Task: estimate the r2SCAN+rVV10 result for BiSbTeSe2 in P21/m (remark: without LO-TO splitting).
Answer: highest optical phonon frequency at Γ 187 cm^-1
In the lab, BiSbTeSe2 (alloy, R-3m) shows a highest zone-centre phonon of 186.6 cm⁻¹ (5 K, Raman).